DFT results

Calculations on orthorhombic IrAsTe in Pmn21 with r2SCAN yield a ΔH_f of -0.5 eV per atom. With HSE06, we obtain for trigonal VCo4Si5 (vanadium cobalt silicide) in P3m1 a ΔH_f of -0.1 eV per atom. Calculations on RuIr6Ni in P4/mmm with SevenNet-0 (machine-learned potential) yield a ΔH_f of 0.0 eV per atom. With WC, we obtain for orthorhombic Cs4Li2PBi in Amm2 (remark: doubtful: it includes the strain energy of another functional's geometry) a ΔH_f of -0.4 eV per atom. With r2SCAN, we obtain for tetragonal Sc2TeN in P4/mmm a ΔH_f of -0.8 eV per atom. With SevenNet-l3i5 (machine-learned potential), we obtain for rhombohedral YAgO2 (yttrium silver oxide) in R-3m a ΔH_f of -2.3 eV per atom. With r2SCAN+SOC, we obtain for tetragonal Pd4Ag2AlZn intermetallic in P4/mmm a ΔH_f of -0.5 eV per atom. With MS1, we obtain for Ta5Pd2 in I4/mmm (remark: doubtful: it includes the strain energy of another functional's geometry) a ΔH_f of -0.2 eV per atom. With RPA@r2SCAN, we obtain for orthorhombic B2NP in Pmma a ΔH_f of -0.3 eV per atom. Calculations on tetragonal Yb4P2O in I4/mmm with r2SCAN yield a ΔH_f of -2.2 eV per atom. Calculations on hexagonal BaYSi4 (barium yttrium silicide) in P6/mmm with LDA (remark: doubtful: it includes the strain energy of another functional's geometry) yield a ΔH_f of -0.6 eV per atom. With r2SCAN, we obtain for tetragonal Ni3Ir4 intermetallic in I4/mmm (remark: doubtful: it includes the strain energy of another functional's geometry) a ΔH_f of 0.1 eV per atom. Calculations on α-KrF2 in I4/mmm with rVV10 yield a ΔH_f of -0.2 eV per atom. In experiments on KrF2 (solid), the formation enthalpy is 18.8 kJ/mol (298 K). Calculations on hexagonal nickel diselenide in P63/mmc with r2SCAN+rVV10 yield a ΔH_f of -0.2 eV per atom. In experiments on NiSe2 (Pa-3), the formation enthalpy is -109 kJ/mol, or -0.376 eV per atom (give or take 0.044, at 298 K). Calculations on trigonal In2BN2Sb in P3m1 with HSE06 (remark: doubtful: it includes the strain energy of another functional's geometry) yield a ΔH_f of 0.3 eV per atom. Calculations on monoclinic In3GaTeSe3 in Pm (ordering with Pm symmetry, 33% of pairs unlike) with PET-OMAD-S+D3(BJ) (machine-learned potential) yield a ΔH_f of -0.4 eV per atom.